Computed values

In₂Al₂NAs₃ (Amm2), shear strain of +4.5% between the [100] and [001] directions; r2SCAN-L (remark: doubtful: the average over energy may be far from the value at the Fermi level itself, and can even change the other way); D(E) averaged from about 0.2 eV below to about 0.2 eV above E_F: 0.131 states/eV per atom
Y₃Hg₄Al₂ (C2/m), in the unit cell of Y₃Zn₄Al₂; MS0; D(E) averaged from about 0.2 eV below to about 0.2 eV above E_F: 0.441 states/eV per atom
rhombohedral Bi (R-3m), +2.25% shear strain between [1-100] and [11-20]; WC (remark: doubtful: the k-mesh, or the interpolation on it, may be too coarse); D(E) averaged from about 0.2 eV below to about 0.2 eV above E_F: 0.119 states/eV per atom
Ba₂MoAgO₆ (C2/m); GGA-PBEsol; D(E) averaged from about 0.2 eV below to about 0.2 eV above E_F: 0.346 states/eV per atom
Ca₃ZnO (Pm-3m), +2% (110) biaxial strain; BEEF-vdW; D(E) averaged from about 0.2 eV below to about 0.2 eV above E_F: 0.617 states/eV per atom; strain energy: 5.038 meV per atom; direction-averaged in-plane stress σ_ip (positive for tension): 1.796 GPa
Mg₄CoCu₃ (P4/mmm); GGA-PBEsol; D(E) averaged from about 0.2 eV below to about 0.2 eV above E_F: 0.450 states/eV per atom; degree of spin polarisation around E_F: -19.63 %; modulus of rigidity (Hill average): 41.68 GPa; VRH Young's modulus: 106.6 GPa; C11: 161.8 GPa; C12: 12.97 GPa
Ti2CoVSi2 (R3m); WC; D(E) averaged from about 0.2 eV below to about 0.2 eV above E_F: 0.575 states/eV per atom; degree of spin polarisation around E_F: -2.25 %; largest local spin magnetic moment μ_spin: 1.132 μB
LaBiS (P4/nmm), -0.8% (001) biaxial strain; v2-sregTM (remark: doubtful: the k-mesh, or the interpolation on it, may be too coarse); D(E) averaged from about 0.2 eV below to about 0.2 eV above E_F: 0.091 states/eV per atom
NiTaF₆ (Fm-3m); r2SCAN+rVV10; D(E) averaged from about 0.2 eV below to about 0.2 eV above E_F: 1.470 states/eV per atom; degree of spin polarisation around E_F: 31.41 %; largest local spin magnetic moment μ_spin: 1.459 μB
Sr₂SnTe₅ (Cm); TM; D(E) averaged from about 0.2 eV below to about 0.2 eV above E_F: 0.105 states/eV per atom
Cr4N (Pm-3m); r2SCAN+SOC; D(E) averaged from about 0.2 eV below to about 0.2 eV above E_F: 1.225 states/eV per atom
Zr3Ir2Si4 (C2/m); r2SCAN-L; D(E) averaged from about 0.2 eV below to about 0.2 eV above E_F: 0.436 states/eV per atom
CePt₂Zn₃ (P6/mmm); LDA; D(E) averaged from about 0.2 eV below to about 0.2 eV above E_F: 1.487 states/eV per atom; degree of spin polarisation around E_F: 49.62 %; largest local spin magnetic moment μ_spin: 0.440 μB
Y4CNS2 (P2/m), +1.6% biaxial strain in the (001) plane; HSE03; D(E) averaged from about 0.2 eV below to about 0.2 eV above E_F: 0.202 states/eV per atom; strain energy: 7.038 meV per atom; direction-averaged in-plane stress σ_ip (positive for tension): 3.851 GPa
HoAs2O4I (P4/mmm); mBEEF; D(E) averaged from about 0.2 eV below to about 0.2 eV above E_F: 0.040 states/eV per atom; degree of spin polarisation around E_F: 0.38 %; largest local spin magnetic moment μ_spin: 3.822 μB
Zr₂VW₃ (P4/mmm); HSE; D(E) averaged from about 0.2 eV below to about 0.2 eV above E_F: 1.089 states/eV per atom
SrIr₂B₂ (Fddd), +3% (001) biaxial strain; LDA; D(E) averaged from about 0.2 eV below to about 0.2 eV above E_F: 0.226 states/eV per atom
NdCuGa₃ (I4mm); GGA-PBEsol; D(E) averaged from about 0.2 eV below to about 0.2 eV above E_F: 1.232 states/eV per atom; degree of spin polarisation around E_F: 74.35 %; largest local spin magnetic moment μ_spin: 3.056 μB [observed: ordered moment 2.13 μB (single crystal, for Nd, 0.3 K, single-crystal neutron diffraction)]
Ag₂CuIn₂ (C2/m); LAK; D(E) averaged from about 0.2 eV below to about 0.2 eV above E_F: 0.257 states/eV per atom
Y₆Sc₂CN (P4/mmm), in the unit cell of Y₆Ga₂CN; LDA; D(E) averaged from about 0.2 eV below to about 0.2 eV above E_F: 1.347 states/eV per atom
WRu2Zn (P4/mmm), on the lattice of WCo2Zn; r2SCAN-L; D(E) averaged from about 0.2 eV below to about 0.2 eV above E_F: 0.901 states/eV per atom; average Fermi velocity: 5.087 10⁵ m/s
ordered In₀.₇₅Ga₀.₂₅As (R-3m); r²SCAN; D(E) averaged from about 0.2 eV below to about 0.2 eV above E_F: 0.487 states/eV per atom
Fe2P-type Pt₂Ge (P-62m); HISS+SOC; D(E) averaged from about 0.2 eV below to about 0.2 eV above E_F: 0.173 states/eV per atom
InBi (P-6m2), uniaxial strain ε = +2% along [0001]; LDA (remark: doubtful: the k-mesh, or the interpolation on it, may be too coarse); D(E) averaged from about 0.2 eV below to about 0.2 eV above E_F: 0.545 states/eV per atom
NbW₆Al (P4/mmm), +0.8% (001) biaxial strain; TM; D(E) averaged from about 0.2 eV below to about 0.2 eV above E_F: 0.757 states/eV per atom
CaZnGe (P6₃/mmc); GGA-PBEsol; D(E) averaged from about 0.2 eV below to about 0.2 eV above E_F: 0.201 states/eV per atom; modulus of rigidity (Hill average): 43.11 GPa; VRH Young's modulus: 102.5 GPa; C11: 152.8 GPa; C12: 35.48 GPa; C13: 29.13 GPa
FeB-type TiSi (Pnma), shear strain of +3.6% between the [001] and [100] directions; r²SCAN; D(E) averaged from about 0.2 eV below to about 0.2 eV above E_F: 0.284 states/eV per atom; strain energy: 6.176 meV per atom; shearing stress: 3.696 GPa
AuPTe (Cm), uniaxial strain ε = +1.2% along [010]; HSE; D(E) averaged from about 0.2 eV below to about 0.2 eV above E_F: 0.211 states/eV per atom
ZrTiSn₂Se₂ (P4mm); r²SCAN; D(E) averaged from about 0.2 eV below to about 0.2 eV above E_F: 0.380 states/eV per atom; modulus of rigidity (Hill average): 26.80 GPa; VRH Young's modulus: 73.70 GPa; C11: 168.6 GPa; C12: 72.75 GPa; C13: 48.15 GPa
Au2InSn (P4/mmm); TM; D(E) averaged from about 0.2 eV below to about 0.2 eV above E_F: 0.398 states/eV per atom
ZrMoWN₃ (Imm2); N12; D(E) averaged from about 0.2 eV below to about 0.2 eV above E_F: 0.512 states/eV per atom
Y₄IrTe₃ (Cmmm); r²SCAN; D(E) averaged from about 0.2 eV below to about 0.2 eV above E_F: 0.664 states/eV per atom